DFT results

HSE06+D3 run on rhombohedral Nb₂W₂O₁₁ (niobium tungsten oxide) (R3̄m) finished: calculated direct band gap = 3.759 eV
DFT-r2SCAN run on orthorhombic ordered Ba₀.₂₅Sr₀.₅Ca₀.₂₅Se (Cmmm), (010) in-plane biaxial strain of +1.5% (remark: without LO-TO splitting) finished: ω_max(Γ) = 187 cm-1
AFQMC run on CaInSCl (R3m) finished: cohesive energy per atom = 3.947 eV per atom
DFT (LDA) run on hexagonal diamond Si (P63/mmc), -1.5% biaxial strain in the (10-10) plane finished: volume = 19 Å3/atom; vs measured: unstrained Si (Fd-3m): volume = 20.02 Å³/atom (298 K, diffraction)
DFT-HSE06 run on monoclinic Cu₂CrAlO₄ (copper chromium aluminum oxide) (C2/m) finished: largest local magnetic moment (spin contribution) = 2.834 μ_B
optB88-vdW run on orthorhombic ordered YSc₀.₅In₀.₅N₂ (Cmmm), uniaxial strain ε = -2% along [010] finished: E_strained − E_unstrained = 4.255 meV per atom, uniaxial stress σ (positive in tension) = -5.035 GPa
DFT-r2SCAN run on trigonal CaV₂PdO₈ (calcium vanadium palladium oxide) (P3̄), in the BaV₂PdO₈ lattice finished: mean nearest-neighbour (NN) spacing = 1.822 Å, mean bond length between the Ca site and its 12 nearest neighbours = 2.918 Å
LDA+SOC run on tetragonal Ti-Rh-Zn-Mg compound TiRh₄Zn₂Mg (P4/mmm) finished: density of electronic states g(E) within roughly 0.2 eV on either side of the Fermi level = 0.392 states/eV per atom